| formula | space group | system | functional | remark | mean atomic volume [A^3/atom] | measured |
|---|---|---|---|---|---|---|
| orthorhombic Cd2GeSe4 | Fmm2, #42 | - | MACE-MPA-0 (machine-learned potential) | - | 30.0 | - |
| rhombohedral KMg4Sb3 | R-3m, #166 | - | HSE06 | - | 30.5 | - |
| monoclinic Cs2Ge2Se5 | P2_1/c, #14 | - | MACE-MPA-0 (machine-learned potential) | - | 39.9 | - |
| hexagonal UPt2Sn | P6_3/mmc, #194 | (0001) biaxial strain, ε = +0.8% | PET-OMat-S (machine-learned potential) | doubtful: it relaxed to a cell whose proportions differ from the given one's by over 8% | 22.6 | - |
| rhombohedral Ba4MgIn3 | R-3m, #166 | - | PBEsol | - | 36.8 | - |
| trigonal RbLiGeF6 | P312, #149 | - | PBE0 | - | 15.7 | - |
| SnS | Imm2 | +2% uniaxial strain along [001] | vdW-DF3-opt1 | - | 24.4 | unstrained SnS (Pnma): volume 24.54 Å³/atom (diffraction) |
| monoclinic HfTi2Si3 | C2, #5 | - | r2SCAN | - | 15.5 | - |
| monoclinic InAl2BN4 | P2/m, #10 | - | MS0 | - | 9.2 | - |
| tetragonal Ca2NbO4 | I4/mmm, #139 | - | SevenNet-0 (machine-learned potential) | - | 14.0 | - |
| trigonal Ga2NSb | P3m1, #156 | under 10 GPa | PBEsol | - | 16.3 | - |
| monoclinic CaNb2S6 | C2/m, #12 | uniaxial strain ∥ [100]: -3% | PET-OMat-S (machine-learned potential) | - | 24.8 | - |